We ran PET-MAD-S 1.6 (machine-learned potential) on Cr3Si-type Ta3Pt and found that its Hill shear modulus is 36.21 GPa, its VRH-averaged elastic modulus E is 101.9 GPa, its elastic modulus C11 is 316.2 GPa, its elastic modulus C12 is 115.0 GPa, its elastic modulus C44 is 15.23 GPa and its highest Gamma-point phonon wavenumber of the calculated cell is 254.7 cm-1.
We ran rVV10 on Co4S3OCl4 (space group P3m1, trigonal) and found that its Hill shear modulus is 22.06 GPa, its VRH-averaged elastic modulus E is 56.75 GPa, its elastic modulus C11 is 154.7 GPa, its elastic modulus C12 is 41.39 GPa and its elastic modulus C13 is 18.01 GPa.
We ran DFT (PBEsol) on GeTi3O8 (space group P2/m, monoclinic) and found that its Hill shear modulus is 116.0 GPa, its VRH-averaged elastic modulus E is 297.3 GPa, its polycrystalline Poisson's ratio ν (Hill average) is 0.281, its polycrystalline longitudinal sound velocity is 9.008 km s⁻¹ and its S-wave velocity of the polycrystalline material is 4.969 km s⁻¹.
When Mo3TiC2Ge2 (space group P3m1, trigonal) is calculated with DFT (PBEsol), the Hill shear modulus is 99.71 GPa, the VRH-averaged elastic modulus E is 258.4 GPa, the elastic modulus C11 is 315.8 GPa, the elastic modulus C12 is 140.1 GPa, the elastic modulus C13 is 168.9 GPa and the elastic modulus C33 is 312.6 GPa.
We ran r2SCAN meta-GGA on B2AsP (space group P-4m2, tetragonal) and found that its Hill shear modulus is 154.3 GPa, its VRH-averaged elastic modulus E is 348.2 GPa, its elastic modulus C11 is 377.0 GPa, its elastic modulus C12 is 20.92 GPa and its elastic modulus C13 is 71.22 GPa.
When ZnP2 (P43212) is measured, the shear modulus is 39.3 GPa (by ultrasound, on a single crystal). When ZnP2 (space group I4122) is calculated with PET-OMAD-S (machine-learned potential), the Hill shear modulus is 37.67 GPa, the VRH-averaged elastic modulus E is 93.86 GPa, the elastic modulus C11 is 77.45 GPa, the elastic modulus C12 is 45.69 GPa, the elastic modulus C13 is 48.64 GPa and the elastic modulus C33 is 129.2 GPa.
When SrCaNBr (space group P-3m1, trigonal) is calculated with PET-OMat-S (machine-learned potential), the Hill shear modulus is 30.86 GPa, the VRH-averaged elastic modulus E is 76.31 GPa, the elastic modulus C11 is 95.23 GPa, the elastic modulus C12 is 30.54 GPa, the elastic modulus C13 is 23.75 GPa and the elastic modulus C33 is 88.25 GPa.
When CrVO4-type InPO4 is calculated with DFT (PBEsol), the Hill shear modulus is 53.57 GPa, the VRH-averaged elastic modulus E is 135.2 GPa, the polycrystalline Poisson's ratio ν (Hill average) is 0.262, the polycrystalline longitudinal sound velocity is 5.905 km s⁻¹ and the S-wave velocity of the polycrystalline material is 3.356 km s⁻¹.
When In3Al2P3Sb2 (space group R3m) is calculated with DFT (PBEsol), the Hill shear modulus is 28.02 GPa, the VRH-averaged elastic modulus E is 72.63 GPa, the elastic modulus C11 is 100.0 GPa, the elastic modulus C12 is 41.29 GPa, the elastic modulus C13 is 33.90 GPa and the elastic modulus C33 is 115.7 GPa.
We ran SevenNet-0 (machine-learned potential) on Al3CuNi2 (space group Imma) and found that its Hill shear modulus is 40.12 GPa, its VRH-averaged elastic modulus E is 107.9 GPa, its highest Gamma-point phonon wavenumber of the calculated cell is 350.2 cm-1, its energy of mixing ΔE_mix (reference states: AlCu and AlNi, both in space group P6/mmm) is -5.947 meV atom⁻¹, its polycrystalline Poisson's ratio ν (Hill average) is 0.345 and its polycrystalline longitudinal sound velocity is 5.829 km s⁻¹.
When Sc2InYN4 (space group R-3m, rhombohedral) is calculated with PET-OMat-S+D3(BJ) (machine-learned potential), the Hill shear modulus is 114.9 GPa, the VRH-averaged elastic modulus E is 284.5 GPa, the elastic modulus C11 is 351.5 GPa, the elastic modulus C12 is 104.7 GPa, the elastic modulus C13 is 94.01 GPa and the elastic modulus C33 is 342.3 GPa.
When Cs2K2OIBr (space group I4mm, tetragonal) is calculated with DFT (PBEsol), the Hill shear modulus is 5.42 GPa, the VRH-averaged elastic modulus E is 14.13 GPa, the elastic modulus C11 is 29.17 GPa, the elastic modulus C12 is 10.62 GPa and the elastic modulus C13 is 3.79 GPa.
We ran MACE-MPA-0 (machine-learned potential) on Ga3BNSb3 (space group Cm) (remark: doubtful: it relaxed to a cell whose proportions differ from the given one's by over 8%) and found that its Hill shear modulus is 10.00 GPa, its VRH-averaged elastic modulus E is 27.27 GPa, its polycrystalline Poisson's ratio ν (Hill average) is 0.363, its polycrystalline longitudinal sound velocity is 2.920 km s⁻¹, its S-wave velocity of the polycrystalline material is 1.353 km s⁻¹ and its Debye temperature from elastic wave velocities is 160.1 K.
We ran PET-OMAD-S (machine-learned potential) on IrCuIn4 (space group P4/mmm, tetragonal) and found that its Hill shear modulus is 29.16 GPa, its VRH-averaged elastic modulus E is 78.75 GPa, its elastic modulus C11 is 127.0 GPa, its elastic modulus C12 is 65.28 GPa, its elastic modulus C13 is 67.87 GPa and its elastic modulus C33 is 132.9 GPa.
When NaCdSb (space group P4/nmm, tetragonal) is calculated with PET-OMat-S (machine-learned potential), the Hill shear modulus is 8.82 GPa, the VRH-averaged elastic modulus E is 23.65 GPa, the elastic modulus C11 is 47.64 GPa, the elastic modulus C12 is 15.01 GPa, the elastic modulus C13 is 14.75 GPa and the elastic modulus C33 is 39.47 GPa.
When HfRuIBr5 (space group Cm, monoclinic) is calculated with PET-MAD-S 1.6+D3(BJ) (machine-learned potential), the Hill shear modulus is 10.86 GPa, the VRH-averaged elastic modulus E is 26.81 GPa, the highest Gamma-point phonon wavenumber of the calculated cell is 232.0 cm-1 and the polycrystalline Poisson's ratio ν (Hill average) is 0.235.
We ran DFT (PBEsol) on OsRuFe2P8 (space group C2/m) and found that its Hill shear modulus is 158.2 GPa, its VRH-averaged elastic modulus E is 377.8 GPa, its highest Gamma-point phonon wavenumber of the calculated cell is 507.4 cm-1, its energy of mixing ΔE_mix (reference states: RuFeP4 and OsFeP4, both in space group P2/m) is -0.692 meV atom⁻¹, its polycrystalline Poisson's ratio ν (Hill average) is 0.194 and its polycrystalline longitudinal sound velocity is 7.879 km s⁻¹.
We ran PBEsol+D3 on KGeAs (space group P3m1, trigonal) and found that its Hill shear modulus is 21.14 GPa, its VRH-averaged elastic modulus E is 53.03 GPa, its elastic modulus C11 is 77.20 GPa, its elastic modulus C12 is 18.68 GPa and its elastic modulus C13 is 21.29 GPa.
We ran DFT (PBEsol) on LaLuV2O8 (space group I-4m2) and found that its Hill shear modulus is 43.58 GPa, its VRH-averaged elastic modulus E is 117.4 GPa, its elastic modulus C11 is 225.0 GPa, its elastic modulus C12 is 45.45 GPa and its elastic modulus C13 is 83.30 GPa.
We ran DFT (PBEsol) on Cs2Ag2ThS4 (space group C2/m, monoclinic) and found that its Hill shear modulus is 18.88 GPa, its VRH-averaged elastic modulus E is 48.61 GPa, its polycrystalline Poisson's ratio ν (Hill average) is 0.287, its polycrystalline longitudinal sound velocity is 3.311 km s⁻¹ and its S-wave velocity of the polycrystalline material is 1.809 km s⁻¹.
We ran DFT (PBEsol) on NiNb2O6 (space group C2/m, monoclinic) and found that its Hill shear modulus is 44.78 GPa, its VRH-averaged elastic modulus E is 119.2 GPa, its largest local spin magnetic moment μ_spin is 1.553 Bohr magnetons, its polycrystalline Poisson's ratio ν (Hill average) is 0.331, its polycrystalline longitudinal sound velocity is 5.784 km s⁻¹ and its S-wave velocity of the polycrystalline material is 2.905 km s⁻¹.
When Cd2Hg4SeS5 (space group Cm, monoclinic) is calculated with Stillinger-Weber (force field), the Hill shear modulus is 28.01 GPa, the VRH-averaged elastic modulus E is 73.29 GPa, the highest Gamma-point phonon wavenumber of the calculated cell is 358.5 cm-1, the energy of mixing ΔE_mix (reference states: CdHg2S3 and CdHg2Se3, both in space group Cmc21) is 1.027 meV atom⁻¹, the polycrystalline Poisson's ratio ν (Hill average) is 0.308 and the polycrystalline longitudinal sound velocity is 3.833 km s⁻¹.
When Hf2N2Se (space group P63/mmc, hexagonal) is calculated with PET-OMAD-S (machine-learned potential), the Hill shear modulus is 80.17 GPa, the VRH-averaged elastic modulus E is 206.7 GPa, the elastic modulus C11 is 279.9 GPa, the elastic modulus C12 is 138.4 GPa, the elastic modulus C13 is 91.88 GPa and the elastic modulus C33 is 271.9 GPa.
We ran PET-OMat-S+D3(BJ) (machine-learned potential) on K2Li2TiTe4 (space group C222, orthorhombic) and found that its Hill shear modulus is 9.06 GPa, its VRH-averaged elastic modulus E is 23.17 GPa, its polycrystalline Poisson's ratio ν (Hill average) is 0.279, its polycrystalline longitudinal sound velocity is 2.747 km s⁻¹, its S-wave velocity of the polycrystalline material is 1.521 km s⁻¹ and its Debye temperature from elastic wave velocities is 161.2 K.